Computed values

crystal; space group; method; remark; result; experiment
Ca-La-Pd compound CaLaPd6; P4/mmm; DFT-r2SCAN; -; "mass density 9.51 g/cm3; formation energy with respect to competing phases 34 meV atom⁻¹; crystal binding energy relative to isolated atoms 4.50 eV per atom; density of states at the Fermi level 0.42 per eV per atom"; -
1-µm-thick GaAs layer doped at 2 × 10¹⁵ cm⁻³; -; VASP (mBJ); -; "reverse breakdown voltage VBR 33.3 V; Eth for electron-initiated impact ionization 2.98 eV; e⁻ drift velocity at breakdown 0.499 10⁷ cm/s; field at which the hole ionization coefficient β equals 10⁴ cm⁻¹ 0.341 MV/cm"; -
actinium bismuth iodide Ac2BiI2; R-3m; vdW-DF3-opt2; -; energy of exfoliation 12.9 meV Å⁻²; -
LiGaSnS4; I-4; r2SCAN+rVV10; -; ΔHf -0.86 eV per atom; -
LuPS4; P-1; r2SCAN+rVV10; -; mean atomic volume 22.9 Å3/atom; LuPS4 (P21/c): volume 22.95 Å³/atom (diffraction)
LaPtGe; I41md; DFT-r2SCAN; -; magnetic moment per atom 0.00 μB/atom; -
germanium alloyed with 50% silicon and grown at 900 °C with 10^18.7 boron atoms per cubic centimeter; -; VASP (PBEsol with hybrid band edges); an upper limit; log₁₀ of the concentration of compensating charges in cm⁻³ 12; -
InAs grown at 850 °C with anion share 1, incorporating 47% GaAs and 10^16.6 beryllium atoms per cm³; -; our DFT code (r2SCAN); -; "decimal logarithm of the hole number density per cubic centimetre 15.52; acceptor ionization energy 0.0173 eV; log₁₀ solid solubility (cm⁻³) 19.60; dopant supersaturation -0.845 eV"; -